Q: What does r2SCAN give for tetragonal LiZnH2 (space group #123)?
A: The energy of formation is -0.02 eV per atom.

Task: estimate the HSE03 result for CuAu-ordered copper indium disulfide.
Answer: theoretical smallest direct gap 0.934 eV
Measurements on CuInS2 (chalcopyrite, I-42d) find a band gap of 1.55 eV (single crystal, optical absorption).

Q: What does HSE06@PBE give for GaBO2S (space group Ima2) (+3.6% shear strain between [010] and [001])?
A: The theoretical smallest direct gap is 3.407 eV.

Task: estimate the PBE result for tetragonal Zr4CP4 (space group #139) ((001)-plane biaxial strain: +1.5%).
Answer: theoretical band gap 0.00 eV